HSE06 run on Rb3As2(1 1 0) slab (C2/c, no. 15), 18.9 Å film finished: theoretical electronic band gap = 0.0 eV
HISS+SOC run on Ag2HgGeS3Se(0 1 0) slab (Cm, no. 8), 7.9 Å film finished: theoretical electronic band gap = 2.9 eV
HISS run on Mg2SnSiAs4 (I-4), (100) surface, 12.0 Å film finished: theoretical electronic band gap = 1.7 eV
mBEEF run on LaPd2GeSb (P4/nmm), (110) surface, 8.9 Å film finished: theoretical electronic band gap = 0.0 eV
r²SCAN run on PdTeSe (P21/m, no. 11) finished: theoretical electronic band gap = 0.0 eV
r²SCAN+SOC run on MoSi2-type Au2Al(1 0 0) slab, 11.7 Å film finished: theoretical electronic band gap = 0.0 eV; vs lab value: bulk Au2Al (phase not stated): band gap = 0 eV (metallic, no gap)
HSE06 run on ScAuSnS2Se (Cmcm) finished: theoretical electronic band gap = 0.9 eV
HSE06 run on GaI2 (C2), (100) surface, 12.4 Å film finished: theoretical electronic band gap = 3.4 eV
MVS run on Hf4GaAsN2 (P-6m2, no. 187) finished: theoretical electronic band gap = 0.0 eV
PBEsol run on KCaClBr2(1 1 0) slab (Cmcm, no. 63), 12.1 Å film finished: theoretical electronic band gap = 4.2 eV
revPBE0 run on MgTa2Se4 (Pnnm, no. 58) finished: theoretical electronic band gap = 1.5 eV
HSE06 run on PtPd3(11-20) slab (P-6m2, no. 187), 8.2 Å film finished: theoretical electronic band gap = 0.0 eV
vdW-DF-cx run on SrIrO3 (P63mc) finished: theoretical electronic band gap = 0.0 eV; vs lab value: SrIrO3 (Pnma): band gap = 0 eV (a metal, no gap)
HSE06 run on LaSc2Al3 (P4/mmm, no. 123) finished: theoretical electronic band gap = 0.0 eV
HSE06 run on V3Ir (Fm-3m), (110) surface, 4.2 Å film finished: theoretical electronic band gap = 0.0 eV; vs lab value: bulk V3Ir (A15, Pm-3n): band gap = 0 eV (a metal, no gap)
PBEsol run on Co3RhAs4S4 (R3) finished: theoretical electronic band gap = 0.7 eV
optB88-vdW run on VW2Si6(1 1 0) slab (I4/mmm, no. 139), 9.0 Å film finished: theoretical electronic band gap = 0.0 eV
r²SCAN run on Na3BaSr2AsSb2 (Amm2, no. 38) finished: theoretical electronic band gap = 1.4 eV
HSE06+D3(BJ) run on La2GeI2 (P-3m1, no. 164), two-dimensional (2D) nanosheet, 3 layers finished: theoretical electronic band gap = 0.7 eV
PBE0@PBE run on K2HOBr(1 0 0) slab (P21/m, no. 11), 12.6 Å film finished: theoretical electronic band gap = 5.7 eV
PBEsol run on CaY4Pt5(1 0 1) slab (P4/mmm, no. 123), 10.2 Å film finished: theoretical electronic band gap = 0.0 eV
PBEsol run on FeBi2F8(0 1 0) slab (C2/m, no. 12), 7.3 Å film finished: theoretical electronic band gap = 0.2 eV
HSEsol run on CN(0 1 0) slab (Pnnm, no. 58), 7.9 Å film finished: theoretical electronic band gap = 0.0 eV
HSE06 run on Al4NPAs2 (Pmm2) (remark: doubtful) finished: theoretical electronic band gap = 0.3 eV
HSE06 run on Ge2SbSe3 (P21/m, no. 11), two-dimensional (2D) nanosheet, 2 layers finished: theoretical electronic band gap = 0.0 eV
HSE06 run on Pb6S5Te (P2/m), (110) surface, 3.7 Å film finished: theoretical electronic band gap = 1.2 eV
r²SCAN+D3(BJ)-ATM run on Al2VO5(0 0 1) slab (Cmcm, no. 63), 4.8 Å film finished: theoretical electronic band gap = 0.2 eV
HISS+SOC run on ordered Cd0.2Zn0.8S0.4Te0.6(11-20) slab (R3m, no. 160), 8.3 Å film finished: theoretical electronic band gap = 2.8 eV
LDA run on CuBiS2(11-20) slab (R-3m, no. 166), 10.4 Å film finished: theoretical electronic band gap = 0.5 eV; vs lab value: bulk CuBiS2 (Pnma): band gap = 1.65 eV
PBEsol run on SrMgZn2Ge2(11-20) slab (P-3m1, no. 164), 10.7 Å film finished: theoretical electronic band gap = 0.0 eV
PBEsol run on ordered Ta0.75Nb0.25Au2 (Immm, no. 71) finished: theoretical electronic band gap = 0.0 eV
OFR2 run on Ni3In (I4/mmm, no. 139) finished: theoretical electronic band gap = 0.0 eV; vs lab value: Ni3In (P63/mmc): band gap = 0 eV (a metal, no gap)